First-principles data

formula	symmetry	system	method	remark	result	experimental value
Si2CN4	Aea2	+3.6% (001) biaxial strain	DFT-PBE	-	lattice constant a 5.727 Å; lattice constant b 14.51 Å; lattice constant c 4.799 Å; density 2.069 g/cm³; mean distance to the nearest neighbour 1.524 Å; shortest distance from C to its first shell of neighbours 1.227 Å	Si2CN4 (Aea2): a = 5.44, b = 13.58, c = 4.81 Å (powder, diffraction, on the paper's own axes)
MnCr3Se4	P2/m	+1.2% [100] uniaxial strain	DFT-PBE	-	magnetic moment 0.09 μB/atom	-
YVS6	-	sheet, +2.4% biaxial strain in its plane	DFT-PBEsol	doubtful: the average over energy may be far from the value at the Fermi level itself, and can even change the other way	density of states within about 0.2 eV of the Fermi level 0.328 states/eV per atom	-
2H-WS2	P6_3/mmc	-	rVV10	-	electron effective mass 0.56 m_e	-
NiPt2Rh	P3m1	-	PET-OMat-S (machine-learned potential)	-	bulk modulus 222 GPa	-
BiSbTe3	C2	-	DFT-PBE	-	formation energy -0.07 eV/atom	-
rutile CoF2	-	-	DFT-r2SCAN	-	volume 11.5 Å³/atom	volume 11.68 Å³/atom (diffraction)
β-Fe2PO5	-	-0.8% [001] uniaxial strain	DFT-r2SCAN	-	magnetic moment 0.00 μB/atom	-
SnSi7C5Ge3	Pm	+1.5% biaxial strain in the (010) plane, other dimensions held	DFT-PBEsol	-	mean distance to the nearest neighbour 2.024 Å; shortest distance from Ge to its first shell of neighbours 2.292 Å; longest distance from Ge to its first shell of neighbours 2.637 Å	-
ordered MgS0.5Se0.5	P-4m2	-1% [110] uniaxial strain	vdW-DF2	-	calculated smallest direct gap 2.699 eV	-
In4N3P	P-43m	-	PET-OMAD-S (machine-learned potential)	-	shear modulus (Hill average) 39.02 GPa; Young's modulus (Hill average) 104.4 GPa; elastic constant C11 141.9 GPa; elastic constant C12 90.11 GPa; elastic constant C44 51.35 GPa; Poisson's ratio (Hill average) 0.338	-
BiMnSe3	C2/m	-	rev-vdW-DF2	-	magnetic moment 0.00 μB/atom	-